AuPdO₂ (R-3m) by SevenNet-0 (machine-learned potential) -> average volume per atom 15.0 A^3/atom
WSTe (R3m), -1% biaxial strain in the (0001) plane by rVV10 -> average volume per atom 22.1 A^3/atom
Ni₅Co₄ (I4/mmm) by HSE06 -> average volume per atom 11.5 A^3/atom
cubic perovskite barium zirconium oxide, +1% uniaxial strain along [001] by r2SCAN -> average volume per atom 15.0 A^3/atom; vs experiment: unstrained BaZrO3 (Pm-3m): volume = 14.73 Å³/atom (diffraction)